DFT results

LaCsP2S6 (P21/c, #14) was studied in PBEsol ΔSCF, scaled to measurement, where its first 4f-to-5d absorption energy E_abs of Ce(III) equals 3.56 eV and its Ce³⁺ 5d–4f emission energy equals 2.94 eV.